Simulation summary

compound	space group	system	method	result	lab value
NaCl	-	-	DFT (PBE)	mass density 2.094 g/cc; mean NN distance 2.851 Å; unit cell dimension a 5.702 Å; average distance from the Na site to its 6 nearest neighbors 2.851 Å	density = 2.16 g/cm³ (300 K), a = 5.628 Å (fcc)
Sn₂FeNaO₆	C2/c	no spin	DFT (r2SCAN)	mass density 5.638 g/cc; mean NN distance 2.012 Å	-
SrN₂	I4/mmm	-	DFT (PBEsol)	mass density 4.348 g/cc; mean NN distance 1.661 Å; unit cell dimension a 3.769 Å; lattice parameter c 6.217 Å; average distance from the Sr site to its 10 nearest neighbors 2.687 Å	a = 3.805, c = 6.296 Å (298 K, powder X-ray diffraction)
Sn₂AgCo	P3̄m1	-	DFT (PBEsol)	mass density 8.786 g/cc; mean NN distance 2.604 Å; unit cell dimension a 4.056 Å; lattice parameter c 5.361 Å; average distance from the Ag site to its 8 nearest neighbors 2.798 Å	-